Calculated properties

formula & space group & case & method & remark & result & measured \\
\hline
MgPbSSe & R3m & - & PBE & doubtful & mean electronic dielectric constant ε$_∞$ 9.732; orientationally averaged refractive index in the long-wavelength limit 3.120 & - \\
ordered CdS$_{0.5}$Se$_{0.5}$ & P3m1 & -2.4% isotropic strain within the (0001) plane & PBE & doubtful & mean electronic dielectric constant ε$_∞$ 7.172; orientationally averaged refractive index in the long-wavelength limit 2.678 & CdS0.5Se0.5 (alloy, P63mc): refractive index 2.35 (film, transmission) \\
In2GaAlN4 & I-4 & +3% biaxial strain in the (001) plane, other dimensions held & PBEsol & doubtful & mean electronic dielectric constant ε$_∞$ 7.725; orientationally averaged refractive index in the long-wavelength limit 2.780 & - \\
zircon-type O$_4$SiZr & - & -3% uniaxial strain parallel to [110] & PBEsol & - & mean electronic dielectric constant ε$_∞$ 4.230; orientationally averaged refractive index in the long-wavelength limit 2.057 & unstrained O4SiZr (zircon, I41/amd): electronic permittivity 3.84 (at optical frequencies, approximate), refractive index 1.923 (white light) \\
rock-salt ZnO & Fm-3m & - & PBE & - & mean electronic dielectric constant ε$_∞$ 5.534 & ZnO (wurtzite, P63mc): electronic permittivity 3.72 (low temperature) \\
cubic GaP & - & - & PBEsol & - & mean electronic dielectric constant ε$_∞$ 10.62; orientationally averaged refractive index in the long-wavelength limit 3.259; signed birefringence (n$_ε$ − n$_ω$) 0.000 & electronic permittivity 9.07 (zincblende, 300 K), refractive index 3.3 (at 650 nm) \\
F$_6$KNaTi & F-43m & - & PBEsol & - & mean electronic dielectric constant ε$_∞$ 2.070 & - \\
ordered Sn$_{0.25}$Si$_{0.75}$O$_2$ & Immm & - & PBEsol & - & mean electronic dielectric constant ε$_∞$ 3.771; orientationally averaged refractive index in the long-wavelength limit 1.942 & - \\
Ga2SeS & P-3m1 & - & PBE+D3(BJ) & doubtful & mean electronic dielectric constant ε$_∞$ 7.163; orientationally averaged refractive index in the long-wavelength limit 2.676 & Ga2SeS (alloy, P63/mmc): electronic permittivity 6.21 (single-oscillator fit of optical refractive index) \\
tetragonal O$_3$PbTi & - & +2.4% isotropic strain within the (001) plane & PBEsol & - & mean electronic dielectric constant ε$_∞$ 7.568; orientationally averaged refractive index in the long-wavelength limit 2.751 & unstrained O3PbTi (P4mm): electronic permittivity 6.25, refractive index 2.668 (ceramic, at 633 nm, 300 K, ellipsometry) \\
AlLa$_2$O$_6$Sc & R-3 & - & PBEsol & - & mean electronic dielectric constant ε$_∞$ 4.978; orientationally averaged refractive index in the long-wavelength limit 2.231; signed birefringence (n$_ε$ − n$_ω$) -0.071 & - \\
Al$_2$As$_3$Ga & I-4m2 & +2% biaxial (001) strain at constant perpendicular cell length & PBE & doubtful & mean electronic dielectric constant ε$_∞$ 11.84 & - \\
CuLiS & P6$_3$/mmc & +2% isotropic strain within the (0001) plane & r2SCAN & doubtful & mean electronic dielectric constant ε$_∞$ 7.236; orientationally averaged refractive index in the long-wavelength limit 2.690 & - \\
Al$_4$BiSb$_3$ & P-4m2 & - & PBE & doubtful & mean electronic dielectric constant ε$_∞$ 15.14; orientationally averaged refractive index in the long-wavelength limit 3.892 & - \\
low cristobalite (O$_2$Si) & - & +2.4% isotropic strain within the (001) plane & PBEsol & - & mean electronic dielectric constant ε$_∞$ 2.184; orientationally averaged refractive index in the long-wavelength limit 1.478; signed birefringence (n$_ε$ − n$_ω$) -0.007 & unstrained O2Si (P41212): electronic permittivity 2.2 (along c); unstrained O2Si (cristobalite, P41212): refractive index 1.48 (average index); unstrained O2Si (α-cristobalite, P41212): size of the birefringence 0.003 (single crystal, average value for the natural mineral) \\
rocksalt BaSe & Fm-3m & - & PBEsol & - & mean electronic dielectric constant ε$_∞$ 5.497; orientationally averaged refractive index in the long-wavelength limit 2.345; signed birefringence (n$_ε$ − n$_ω$) 0.000 & electronic permittivity 4.9 (rock-salt), refractive index 2.268 (cubic, at 589 nm, 298 K) \\
ClHLi$_2$ & R-3m & - & PBE+D2 & - & mean electronic dielectric constant ε$_∞$ 3.414 & - \\
ordered Zn$_{0.5}$Cd$_{0.5}$S$_{0.5}$Se$_{0.5}$ & R3m & - & PBEsol & doubtful & mean electronic dielectric constant ε$_∞$ 6.981; orientationally averaged refractive index in the long-wavelength limit 2.642 & - \\
BaCdFP & P4/nmm & +3% isotropic strain within the (001) plane & LDA & doubtful & mean electronic dielectric constant ε$_∞$ 7.944; orientationally averaged refractive index in the long-wavelength limit 2.819 & - \\
AlBNAs & P-6m2 & - & PBE+D3(BJ) & doubtful & mean electronic dielectric constant ε$_∞$ 9.671; orientationally averaged refractive index in the long-wavelength limit 3.110 & - \\
N$_2$SiZn & P3m1 & - & LDA & doubtful & mean electronic dielectric constant ε$_∞$ 5.671; orientationally averaged refractive index in the long-wavelength limit 2.381 & N2SiZn (Pna21): refractive index 2.179 (film, at 676.4 nm, in the basal plane, TE min guided mode, assumed to be n_x) \\
O$_2$Ti & P6$_2$22 & +2% isotropic strain within the (10-10) plane & PBEsol & - & mean electronic dielectric constant ε$_∞$ 3.681; orientationally averaged refractive index in the long-wavelength limit 1.919 & unstrained O2Ti (anatase, I41/amd): refractive index 2.52 (powder, pigment); unstrained O2Ti (rutile, P42/mnm): electronic permittivity 7.33 (low temperature) \\
cubic BaZrO3 & Pm-3m & - & PBEsol & - & mean electronic dielectric constant ε$_∞$ 4.944 & electronic permittivity 4 \\
ordered AlP$_{0.25}$As$_{0.5}$Sb$_{0.25}$ & Amm2 & - & PBE & doubtful & mean electronic dielectric constant ε$_∞$ 9.915; orientationally averaged refractive index in the long-wavelength limit 3.149 & - \\